| formula | symmetry | case | theory | remark | result | measured |
|---|---|---|---|---|---|---|
| ordered In0.75Al0.25P | R3m | - | DFT-HSE06 | - | calculated min. direct gap 1.911 eV | In0.75Al0.25P (alloy, P63mc): band gap = 2.05 eV (nanostructure, 300 K, cathodoluminescence) |
| Ti3AlC | Pm-3m | - | LAK | - | calculated E_gap 0.00 eV | - |
| Sr4ZnCdBi4 | Cm | - | HISS | - | calculated E_gap 0.62 eV | - |
| Mo2Ru4AgAl intermetallic | R-3m | uniaxial [0001] strain of -1.2% | DFT-r2SCAN | - | min. optical phonon freq. at Γ (imag. as negative) 121.8 1/cm | - |
| MgSn2S2Se | Immm | on the lattice of MgPb2S2Se | DFT-HSE06 | - | calculated min. direct gap 1.266 eV | - |
| ordered Mg0.5Zn0.5S0.75Te0.25 | Amm2 | - | PBE0+SOC | - | bulk modulus K 58 GPa | - |
| Nb3SeS8 | C2/m | - | r2SCAN+D3(BJ) | - | DOS within ~0.4 eV of EF 0.537 states/eV per atom | - |
| CrAu5 intermetallic | P4/mmm | - | DFT-r2SCAN | not the ground state | atomic volume 17.3 Å³ per atom | - |
| wurtzite indium arsenide | P63mc | (0001)-plane biaxial strain: -3% | DFT-r2SCAN | - | min. optical phonon freq. at Γ (imag. as negative) 39.91 1/cm; directionally averaged lattice thermal conductivity κL at 300 K 25.66 W m⁻¹ K⁻¹; phonon thermal conductivity perpendicular to the c-axis at 300 K 24.38 W m⁻¹ K⁻¹; c-axis lattice thermal conductivity at 300 K 28.22 W m⁻¹ K⁻¹; mean phonon thermal conductivity κph at 300 K, excluding phonon-isotope scattering 25.71 W m⁻¹ K⁻¹ | InAs (P63mc): thermal conductivity = 14 W/(m K) (nanostructure, 70 nm, along c, 295 K, 3-omega on suspended single nanowires) |
| vanadium niobium molybdenum phosphide (VNbMoP3) | R3 | - | DFT-r2SCAN | without LO-TO splitting | maximum zone-center phonon frequency (no LO-TO splitting) 413 1/cm | - |
| scandium aluminum boride (ScAl2B6) | P6/mmm | - | DFT-r2SCAN | - | formation energy per atom -0.35 eV atom⁻¹ | - |
| SrPb4Se2S3 | Immm | - | GW (G0W0 from HSE06) | - | calculated min. direct gap 1.566 eV | - |
| Fe4Pt5 intermetallic | I4/mmm | - | DFT-PBEsol | without LO-TO splitting | maximum zone-center phonon frequency (no LO-TO splitting) 232 1/cm | - |
| ordered Al0.5Ga1.5SSe2 | Cm | - | DFT-HSE06 | - | cell length a 13.30 Å; b lattice parameter 7.025 Å; c-axis length 6.993 Å; mass per unit volume 3.673 g/cm3; mean distance to the closest neighbouring atom 2.303 Å; β (conventional cell) 121.5 ° | - |
| scandium silver telluride (ScAgTe2) | P-421m | - | AM05 | - | formation energy per atom -0.77 eV atom⁻¹ | - |
| ordered MgS0.5Te0.5 | P3m1 | (0001)-plane biaxial strain: +2.25% | PET-OMAD-S (machine-learned potential) | - | min. optical phonon freq. at Γ (imag. as negative) 61.97 1/cm | - |